Computed values

HSE06+D3 run on Hf1 Se6 Sn1 Zr1 (space group R3̄, #148), R3̄ configuration, 0% heteroatomic pairs finished: cell volume per atom = 26.3 Å^3/atom
rev-vdW-DF2 run on Mo1 S4 Sn1 (space group Pmma, #51) finished: cell volume per atom = 20.0 Å^3/atom
PET-OMat-S (machine-learned potential) run on Hf3 In3 Ir1 Pd1 (space group P6̄, #174) finished: cell volume per atom = 20.3 Å^3/atom
HSE06 hybrid DFT run on Al5N3PAs (space group C222) finished: cell volume per atom = 14.0 Å^3/atom
r2SCAN meta-GGA run on Ti8Co7Ir (space group I4/mmm), at 4 GPa finished: cell volume per atom = 13.3 Å^3/atom
r2SCAN meta-GGA run on Cd5OTe4 (space group I-4m2), at 2 GPa finished: cell volume per atom = 29.0 Å^3/atom
PET-OMAD-S+D3(BJ) (machine-learned potential) run on SrAg2SnS4 (space group I222), -2.4% uniaxial strain along [010] finished: cell volume per atom = 21.7 Å^3/atom
r2SCAN meta-GGA run on In4AlP4Sb (space group Imm2), -1.5% biaxial strain in the (001) plane finished: cell volume per atom = 25.8 Å^3/atom
PET-OMat-S (machine-learned potential) run on rhombohedral perovskite lanthanum aluminium oxide finished: cell volume per atom = 11.1 Å^3/atom [measured: volume 11.05 Å³/atom (diffraction)]
r2SCAN meta-GGA run on C1 Hf2 N4 (space group P3̄m1, #164) finished: cell volume per atom = 12.3 Å^3/atom
DFT (PBEsol) run on Fe5 Ni1 Pt4 (space group P4/mmm, #123) finished: cell volume per atom = 12.9 Å^3/atom
SevenNet-l3i5 (machine-learned potential) run on Al2 Co1 Mn1 (space group P4/mmm, #123) finished: cell volume per atom = 12.3 Å^3/atom
r2SCAN meta-GGA run on Al1 In2 N3 (space group P3m1, #156), +1.5% axial strain in the [0001] direction finished: cell volume per atom = 13.9 Å^3/atom
DFT (PBEsol) run on Ti2CoCu (space group P4/mmm) finished: cell volume per atom = 13.3 Å^3/atom
HSE06 hybrid DFT run on Cl5 K1 Na4 (space group Immm, #71) finished: cell volume per atom = 24.6 Å^3/atom
r2SCAN meta-GGA run on Cd3SnSSe3 (space group Cm) finished: cell volume per atom = 23.3 Å^3/atom
PET-MAD-S 1.6+D3(BJ) (machine-learned potential) run on Pt1 S6 Te2 (space group C2/m, #12), -0.75% axial strain in the [010] direction finished: cell volume per atom = 23.1 Å^3/atom
PET-OMAD-S (machine-learned potential) run on Sr4GeSeCl2 (space group P2/m) finished: cell volume per atom = 30.5 Å^3/atom
HSE06 hybrid DFT run on Cd4 S1 Se2 Te1 (space group Amm2, #38) finished: cell volume per atom = 29.6 Å^3/atom
MACE-MPA-0 (machine-learned potential) run on MnFeCoNi (space group I-4m2), at 6 GPa finished: cell volume per atom = 11.0 Å^3/atom
r²SCAN+D3(BJ) run on C14H22Cl2Cu2N4O2 (space group P-1) finished: cell volume per atom = 9.3 Å^3/atom [measured: volume 9.98 Å³/atom (293 K, diffraction)]
DFT (PBEsol) run on MgPd5Cu2 (space group I4/mmm) finished: cell volume per atom = 14.0 Å^3/atom
mBEEF run on C1 Ge6 Si1 (space group P3m1, #156) finished: cell volume per atom = 19.6 Å^3/atom
SevenNet-0 (machine-learned potential) run on La4 Se2 Te1 Ti1 (space group I4/mmm, #139) finished: cell volume per atom = 31.9 Å^3/atom